Simulation summary

According to DFT-PBE, Al2O3 in R3m (-3% biaxial strain in the (0001) plane) has a lattice constant a of 2.949 Å, a lattice constant c of 17.78 Å, a density of 3.792 g/cm³, a mean distance to the nearest neighbour of 1.851 Å, a shortest distance from O to its first shell of neighbours of 1.703 Å and a longest distance from O to its first shell of neighbours of 2.025 Å. Experimentally, unstrained Al2O3 (hexagonal-rhombohedral, R-3c) has a density of 3.99 g/cm³ (ceramic). At the LAK level, tetrataenite (FeNi) (uniaxially strained by -1.5% along [001]) shows a density of states within about 0.2 eV of the Fermi level of 0.617 states/eV per atom, a mean Fermi velocity of 4.917 10⁵ m/s, a spin polarisation near the Fermi level of -60.79 % and a largest spin moment on one atom of 3.024 μB. In experiments on unstrained FeNi (alloy, Fm-3m), the ordered moment is 2.6 μB (for Fe, neutron diffuse scattering). According to DFT-PBE, ZrAl₂CaO₆ in R32 (remark: doubtful: it includes the strain energy of another functional's geometry) has a formation energy of -3.11 eV per atom. According to MEAM (force field), alpha-Ti in P63/mmc (+1% uniaxial strain along [1-100]) has a lowest optical phonon at the zone centre (negative if imaginary) of 170.7 cm⁻¹. According to PET-OMAD-S (machine-learned potential), Mo₃Ti₂HfN₆ in P3m1 ((0001) in-plane biaxial strain of +1.6%) has an energy relative to the unstrained cell of 7.151 meV/atom and a mean in-plane stress, positive in tension of 6.907 GPa. At the PET-OMat-S (machine-learned potential) level, FeCoNi2B4 in Pmm2 (remark: without LO-TO splitting) shows a highest zone-center phonon frequency of 735 cm⁻¹. According to DFT-PBEsol, MnP-type PtSi (ε_biax = -4.5% in the (001) plane, all other strains zero) has a mean distance to the nearest neighbour of 2.384 Å, a shortest distance from Si to its first shell of neighbours of 2.384 Å and a longest distance from Si to its first shell of neighbours of 2.681 Å. At the DFT-PBE level, Cr₂Y₂O₃S₃ in P4̄m2 (constrained to the Y₂Ti₂O₃S₃ lattice) shows a density of states within about 0.2 eV of the Fermi level of 0.338 states/eV per atom, a spin polarisation near the Fermi level of 93.46 % and a largest spin moment on one atom of 2.188 μB. According to DFT-PBEsol, Ti₃NbO₈ in C2/m ((100) in-plane biaxial strain of +1.2%) has an energy relative to the unstrained cell of 2.732 meV/atom and a mean in-plane stress, positive in tension of 3.610 GPa. At the DFT-PBEsol level, Zr2Ni2GeSi3 in Pm shows a calculated band gap of 0.00 eV. At the WC level, AgLaO₃ in Pm3̄m shows a formation energy of -1.61 eV per atom. At the SCAN level, glaserite-type NaK₃Se₂O₈ in P3̄m1 (uniaxially strained by -3% along [11̄00]) shows a mean electron effective mass of 0.56 electron masses. According to DFT-PBE, InGaPAs in R3m (+1.5% biaxial strain in the (0001) plane, other dimensions held) (remark: without LO-TO splitting) has a highest zone-center phonon frequency of 315 cm⁻¹. At the PBE+D3(BJ) level, BiLiO₂ in P4mm shows a lattice constant a of 3.939 Å, a lattice constant c of 3.552 Å, a density of 7.469 g/cm³, a mean distance to the nearest neighbour of 2.052 Å, a shortest distance from Li to its first shell of neighbours of 1.989 Å and a longest distance from Li to its first shell of neighbours of 1.989 Å. According to PET-OMat-S (machine-learned potential), PbFeTi in P6̄2m (2 GPa) has a volume of 17.5 Å³ per atom. At the DFT-PBEsol level, tsumgallite (HGaO₂) (uniaxially strained by +0.75% along [010]) shows a longest distance from H to its first shell of neighbours of 1.042 Å and a mean transverse strain of -0.189 %. According to MS2, MnSiO3 in R-3 has a largest spin moment on one atom of 4.474 μB. According to DFT-PBEsol, Li3AgF4 in R-3m has a mean electron effective mass of 1.45 electron masses. At the DFT-r2SCAN level, manganochromite (Cr₂MnO₄) shows a density of 4.942 g/cm³, a mean distance to the nearest neighbour of 2.003 Å, a lattice constant a of 8.431 Å and a mean distance from the Cr site to its 6 nearest neighbours of 2.000 Å. Experiment gives it a density of 4.97 g/cm³ (spinel) and a = 8.453 Å (spinel). According to DFT (LDA), anatase-type ZrO₂ in I4₁/amd has a static dielectric constant of 14.6. In the lab, ZrO2 (phase not stated) shows a static permittivity of 25 (gate dielectric). According to r2SCAN+rVV10, YSc2N3 in P-3m1 has a hole mass (harmonic mean over directions) of 0.359 m_e, a shear modulus (Hill average) of 150.4 GPa, a Young's modulus (Hill average) of 360.0 GPa, an elastic constant C11 of 395.9 GPa and an elastic constant C12 of 101.4 GPa. According to DFT-PBEsol, AlW₆SiC₄ in P6̄m2 has a lattice constant a of 3.063 Å, a lattice constant c of 17.87 Å, a density of 13.79 g/cm³ and a mean distance to the nearest neighbour of 2.218 Å. According to DFT-PBE, fluorite CdF2 in Fm-3m (+2% biaxial strain in the (111) plane, other dimensions held) has an energy relative to the unstrained cell of 5.337 meV/atom and a mean in-plane stress, positive in tension of 3.539 GPa. At the PBE+D3(BJ) level, MoTiSe₄ in P6̄m2 (under uniaxial strain of +2% in the [0001] direction, other dimensions fixed) shows a mean distance to the nearest neighbour of 2.542 Å, a shortest distance from Ti to its first shell of neighbours of 2.541 Å and a longest distance from Ti to its first shell of neighbours of 2.541 Å. According to HSE06@PBE, Al₂YLaO₆ in I4̄2m has a calculated smallest direct gap of 5.465 eV. At the PET-OMat-S (machine-learned potential) level, Sn₂Cu₂AuNi₃ in Pm ((001) in-plane biaxial strain of -2.4%) shows a volume of 14.4 Å³ per atom. According to DFT-PBE, Hf₂NCl in P6̄m2 has a volume of 14.8 Å³ per atom. At the DFT-r2SCAN level, BaSnHfTiO6 in F-43m shows a mean electron effective mass of 0.76 electron masses. At the DFT-PBE level, 1T-HfS2 in P-3m1 (+1.5% biaxial strain in the (0001) plane) shows a hole mass (harmonic mean over directions) of 0.656 m_e. According to DFT-r2SCAN, Cd₄Se₃Te in P3m1 (uniaxially strained by +3% along [0001]) has a calculated band gap of 0.40 eV. According to PW91, NbP in P6₃/mmc (initial structure: wurtzite) has a formation energy of -0.59 eV per atom. At the DFT-PBEsol level, Pt5TlSi in P4/mmm (+0.75% biaxial strain in the (001) plane) shows a strain normal to the (001) plane of -0.819 %.